Computed values

Mn4PdNi in Amm2 by DFT-r2SCAN => volume 11.2 Å³/atom
Ti2Pd4Ni2B in I4/mmm by DFT-PBEsol => volume 13.1 Å³/atom
Co4Cu3 in I4/mmm, ε_[100] = -1%, uniaxial by DFT-PBEsol => volume 10.8 Å³/atom
Ca3Nb2TiO9 in P-3m1 by MACE-MPA-0 (machine-learned potential) => volume 12.7 Å³/atom
LaLu2NbO7 in Cmcm by MACE-MPA-0 (machine-learned potential) => volume 13.5 Å³/atom
V4WC4O in R-3m by DFT-HSE06 => volume 9.1 Å³/atom
GaSF in P3m1 by DFT (LDA) => volume 18.1 Å³/atom
NaSrSb in P63/mmc by DFT-PBEsol => volume 30.9 Å³/atom
Ag4Zn3 in I4/mmm by DFT-r2SCAN => volume 15.8 Å³/atom
AuVF6 in R-3, ε_[0001] = +2%, uniaxial by DFT-PBEsol => volume 14.1 Å³/atom
C5H5Br2N in Pca21, at 3 GPa by vdW-DF3-opt2 => volume 11.2 Å³/atom [experiment: C5H5Br2N (Pca21) at ambient pressure: volume = 13.59 Å³/atom (293 K, diffraction)]
Co3Cu in Pmmn by DFT-PBEsol => volume 10.6 Å³/atom
RbZnCrF6 in P312 by PET-OMat-S (machine-learned potential) => volume 17.3 Å³/atom
Sr5Ga5Si in P-6m2 by DFT-PBEsol => volume 25.8 Å³/atom
In2AlAsSb2 in F222, ε_[001] = +3%, uniaxial by MACE-MPA-0 (machine-learned potential) => volume 25.5 Å³/atom
silver gallium sulfide in P3m1 by DFT-PBEsol => volume 18.4 Å³/atom [experiment: AgGaS2 (I-42d): volume = 21.15 Å³/atom (diffraction)]
Ge3Si3C2 in Pm, +1.5% biaxial strain in the (001) plane by GFN1-xTB (tight binding) => volume 18.2 Å³/atom
NbW3Se7Te in P3m1 by r2SCAN+D3(BJ) => volume 21.5 Å³/atom
TlPbI2Br in Pmmm, under 2 GPa pressure by PET-OMAD-S (machine-learned potential) => volume 36.7 Å³/atom
Sr2Cu3O5 in Cmmm, -1% biaxial strain in the (010) plane by DFT-HSE06 => volume 13.2 Å³/atom
Ag4Cd2SiGeS8 in Pm, (001) biaxial strain, ε = +2% by DFT-HSE06 => volume 23.3 Å³/atom
Ti2VPd12 in I4/m by SevenNet-0 (machine-learned potential) => volume 15.2 Å³/atom
c-titanium disulfide, ε_[001] = -1.6%, uniaxial by GFN1-xTB (tight binding) => volume 18.7 Å³/atom [experiment: unstrained TiS2 (C2/m): volume = 39.12 Å³/atom (diffraction)]
Ca4Mg4Si3Ge in I4mm, (001) biaxial strain, ε = +1.5% by SOGGA11 => volume 26.0 Å³/atom
Zr4CrCN4 in I4mm by DFT-PBEsol => volume 11.5 Å³/atom
C28H14Cl2N4 in P-1 by PET-MAD-S 1.6+D3(BJ) (machine-learned potential) (remark: doubtful: it relaxed to a cell whose proportions differ from the given one's by over 8%) => volume 11.1 Å³/atom [experiment: volume = 11.19 Å³/atom (274 K, diffraction)]
Os6BSi2 in P-62m by SOGGA => volume 12.5 Å³/atom
Nb5Mn4Rh in P4/mmm by DFT (LDA) => volume 13.9 Å³/atom
Mg3ZnSeS2Te in Pmm2, Pmm2 ordering, 57% unlike pairs by PET-OMat-S (machine-learned potential) => volume 25.7 Å³/atom
CuIn3 in Pm-3m by DFT-r2SCAN => volume 21.7 Å³/atom
Be2Cd3SSe4 in I-4m2 by PET-MAD-S 1.6 (machine-learned potential) => volume 22.9 Å³/atom
γ-GaSe in R3m, +1% uniaxial strain along [11-20] by HSE06+D3 => volume 25.1 Å³/atom [experiment: unstrained GaSe (P63/mmc): volume = 24.13 Å³/atom (diffraction)]